Q: What does LDA give for h-boron nitride (P63/mmc) (-2% biaxial strain in the (0001) plane)?
A: The electron effective mass is 0.50 m_0.

Q: What does HSE06 give for ordered Ge0.75Si0.25 (P-3m1) (-0.8% uniaxial strain along [0001])?
A: The theoretical smallest direct gap is 0.766 eV.

Q: What does HSE06@PBE give for ordered In0.5Al0.5P0.5Sb0.5 (Pmm2) (-3% uniaxial strain along [001], other dimensions held)?
A: The theoretical smallest direct gap is 0.994 eV.

Q: What does PBE give for TiBiSc2O6 (R3) (on the lattice of TiBiFe2O6)?
A: The magnetic moment per atom is 0.1 Bohr magnetons per atom.

Measurements on unstrained ZrFe6Ge6 (P6/mmm) find a volume of 13.59 Å³/atom (diffraction).
Task: estimate the MACE-MPA-0 (machine-learned potential) result for ZrFe6Ge6 (P6/mmm) (+1.2% biaxial strain in the (11-20) plane).
Answer: cell volume per atom 14 Å3/atom

Task: estimate the PBEsol result for La2YLuO6 (P3m1) (-2.25% biaxial strain in the (0001) plane).
Answer: a 3.670 Å, c-axis length 12.07 Å, mass density 7.519 g/cm3, mean nearest-neighbour (NN) spacing 2.273 Å, shortest Lu–X distance (X in the first shell) 2.151 Å and longest center-to-vertex distance in the Lu coordination polyhedron 2.159 Å

Q: What does PBEsol give for MnZnS2 (Cm) (+1.5% biaxial strain in the (001) plane, other dimensions held)?
A: The directionally averaged hole effective mass (harmonic mean) is 1.317 m_0, the max. atomic spin moment ms is 4.044 Bohr magnetons, the energy difference ΔE with respect to the unstrained lattice is 3.679 meV per atom and the average of the two in-plane principal stresses (tension taken as positive) is 2.098 GPa.

Task: estimate the PBE result for ordered K0.5Rb0.5CdF3 (Fm-3m) (remark: doubtful; without LO-TO splitting).
Answer: highest optical phonon frequency at Γ 474 cm^-1

Q: What does PBE give for ordered HfGe0.5Si0.5O4 (I-4) (remark: doubtful)?
A: The directionally averaged hole effective mass (harmonic mean) is 1.467 m_0.

Task: estimate the PBE+D3(BJ) result for Hf3SnS8 (P2/m) (remark: doubtful).
Answer: electron effective mass 0.41 m_0

Task: estimate the PET-MAD-S 1.6 (machine-learned potential) result for SiGe5P8 (Pm).
Answer: cell volume per atom 23 Å3/atom

Task: estimate the LDA result for Mg2HfPbO6 (Amm2).
Answer: lowest optical phonon frequency at Γ (imaginary shown as negative) -158.5 cm^-1

Task: estimate the PBE result for CsCrP2Se7 (C2).
Answer: a 9.228 Å, b 10.30 Å, c-axis length 7.441 Å, mass density 3.795 g/cm3, mean nearest-neighbour (NN) spacing 2.396 Å and cell angle beta (conventional cell) 98.28 °

Task: estimate the PET-MAD-S 1.6 (machine-learned potential) result for In4AsN3 (P-43m) (+1.5% uniaxial strain along [111]) (remark: without LO-TO splitting).
Answer: highest optical phonon frequency at Γ 476 cm^-1

In the lab, MgCl2 (R-3m) shows a volume of 21.88 Å³/atom (diffraction).
Q: What does r2SCAN+rVV10 give for alpha-magnesium dichloride?
A: The cell volume per atom is 22 Å3/atom.

Experimentally, AlCl3 (C2/m) has a volume of 22.09 Å³/atom (diffraction).
Task: estimate the PBE result for aluminum trichloride (AlCl3) (R-3c).
Answer: cell volume per atom 21 Å3/atom